Compound & Space group & Case & Method & Remark & Result & lab value \\
\hline
sodium antimonide (NaSb) & P2_1/c, No. 14 & - & GGA-PBE & - & enthalpy of formation -0.33 eV per atom & formation enthalpy -62.75 kJ/mol (298.15 K, National Bureau of Standards selected value) \\
Cs2W3O9(TeO3) & P63 & - & B3LYP & - & a-axis length 7.392 Å; lattice parameter c 13.063 Å & a = 7.328, c = 12.408 Å (296 K, diffraction) \\
delafossite CoPdO2 & - & - & revPBE+D3 & - & rigidity modulus μ of the isotropic aggregate 87.1 GPa; Young's modulus (isotropic average) 230 GPa; Poisson's ratio of a randomly oriented polycrystal 0.320; stiffness matrix element C11 320 GPa; stiffness matrix element C12 122 GPa; stiffness matrix element C13 136 GPa & - \\
B2 MgAg & - & - & r²SCANh & - & enthalpy of formation -0.21 eV per atom & formation enthalpy -37 kJ/mol, or -0.19 eV/atom \\
calcite-type VBO3 & R-3c & - & GGA-PBE & - & enthalpy of formation -2.30 eV per atom & - \\
A-type Pr2O3 & P-3m1, No. 164 & r2SCAN-optimized structure & G0W0 from HSE06 & 4f levels left out & calculated band gap 6.10 eV & band gap 3.8 eV (hexagonal) \\
YVO4 & I41/amd & - & DFT-LDA & - & a-axis length 7.036 Å; lattice parameter c 6.186 Å & a = 7.14 Å (H0_3 type) \\
scheelite-type PbMoO4 & - & - & PBE+U & - & a-axis length 5.514 Å; lattice parameter c 12.299 Å & a = 5.421, c = 12.104 Å (scheelite type) \\